According to r2SCAN, Ta3NbMn2In2 in I4/mmm, no. 139 has a volume per atom of 17.0 A^3/atom.

At the PBEsol level, Hf4Cu11Ni in Cm, no. 8 shows a volume per atom of 13.6 A^3/atom.

According to r2SCAN, ScNb8 in I4/mmm has a volume per atom of 18.6 A^3/atom.

At the PET-MAD-S 1.6 (machine-learned potential) level, Fr2TlAlF6 in Fm-3m, no. 225 shows a volume per atom of 19.4 A^3/atom.

According to r2SCAN, BiAlO3 in Pnma has a volume per atom of 10.8 A^3/atom.

At the rVV10 level, CaOBr in C2/m, no. 12 shows a volume per atom of 21.8 A^3/atom.

According to r2SCAN, Mo3Ga3B in Imm2, no. 44 has a volume per atom of 13.8 A^3/atom.

At the PBEsol level, LuAu4 in I4/m, no. 87 shows a volume per atom of 18.2 A^3/atom.

At the MACE-MPA-0 (machine-learned potential) level, Fe4Co3Ni in Pmmm, no. 47 shows a volume per atom of 11.7 A^3/atom.

At the r2SCAN level, CsRhSe2 in R-3m, no. 166 shows a volume per atom of 25.5 A^3/atom.

According to r2SCAN, Sc2SnN in R-3m has a volume per atom of 17.0 A^3/atom.

According to PBEsol, BaRuPtO6 in P312, no. 149 has a volume per atom of 14.8 A^3/atom.

At the MACE-MPA-0 (machine-learned potential) level, Na2PdH4 in I4/mmm shows a volume per atom of 13.6 A^3/atom.

At the PBEsol level, Sr2CuSb in I4/mmm, no. 139 shows a volume per atom of 28.9 A^3/atom.

At the HSE06 level, RbCaCl3 in P4/mbm shows a volume per atom of 30.8 A^3/atom.

According to PBEsol, Ca3Zn2Si4 in C2/m, no. 12 has a volume per atom of 20.3 A^3/atom.

According to PBEsol, KRb2Pb2Cl8 in P-1, no. 2 has a volume per atom of 40.8 A^3/atom.

At the EAM (force field) level, PtNi6 in R-3, no. 148 shows a volume per atom of 11.1 A^3/atom.

At the rVV10 level, Sn3CuO4 in Amm2, no. 38 shows a volume per atom of 18.3 A^3/atom.

Measurements on Zn2Ge3O8 (P4332) find a volume of 10.65 Å³/atom (diffraction). At the PBEsol level, Zn2Ge3O8 in C2/m, no. 12 shows a volume per atom of 10.4 A^3/atom.

According to r²SCAN+D3(BJ), SbS2 in C2/m, no. 12 has a volume per atom of 23.2 A^3/atom.

Measurements on RuSn2 (I4/mcm) find a volume of 19.37 Å³/atom (diffraction). At the r2SCAN level, RuSn2 in I4/mcm shows a volume per atom of 19.6 A^3/atom.

According to r2SCAN, Au3Mg4 in Fmmm, no. 69 has a volume per atom of 18.5 A^3/atom.

According to r2SCAN, Rh2CoAl3 in P4/mmm, no. 123 has a volume per atom of 12.6 A^3/atom.